DFT results

According to SevenNet-l3i5 (machine-learned potential), NiGe [P4/nmm] (remark: without LO-TO splitting) has a highest phonon wavenumber at q = 0 (without LO–TO splitting) of 300 1/cm.
At the DFT (r2SCAN) level, Zn4SnSe5 [I4/mmm] (on the lattice of Cd4SnSe5) (remark: without LO-TO splitting) shows a highest phonon wavenumber at q = 0 (without LO–TO splitting) of 182 1/cm.
At the DFT (PBEsol) level, Sn$_{2}$GeSi$_{7}$ [R3m, No. 160] (remark: without LO-TO splitting) shows a highest phonon wavenumber at q = 0 (without LO–TO splitting) of 475 1/cm.
At the DFT (r2SCAN) level, MnPtNi$_{4}$ [Cmmm, No. 65] (+1.5% uniaxial deformation along [100], cell otherwise fixed) (remark: without LO-TO splitting) shows a highest phonon wavenumber at q = 0 (without LO–TO splitting) of 258 1/cm.
At the MACE-MPA-0 (machine-learned potential) level, LaCo2Ga [R-3m] (remark: doubtful: it relaxed to a cell whose proportions differ from the given one's by over 8%; without LO-TO splitting) shows a highest phonon wavenumber at q = 0 (without LO–TO splitting) of 247 1/cm.
At the PET-OMAD-S (machine-learned potential) level, Ir$_{4}$P$_{4}$TeSe$_{3}$ [R3, No. 146] (in the unit cell of Ir$_{4}$As$_{4}$TeSe$_{3}$) (remark: without LO-TO splitting) shows a highest phonon wavenumber at q = 0 (without LO–TO splitting) of 374 1/cm.
At the PET-OMAD-S (machine-learned potential) level, Pb$_{4}$ZnTeSe$_{4}$ [I4/m, No. 87] (remark: without LO-TO splitting) shows a highest phonon wavenumber at q = 0 (without LO–TO splitting) of 136 1/cm.
At the DFT (PBEsol) level, silver gallium selenide (AgGaSe$_{2}$) [P-4m2, No. 115] (remark: without LO-TO splitting) shows a highest phonon wavenumber at q = 0 (without LO–TO splitting) of 259 1/cm. As measured, AgGaSe2 (I-42d) has a highest zone-centre phonon of 254.8 cm⁻¹ (Raman scattering).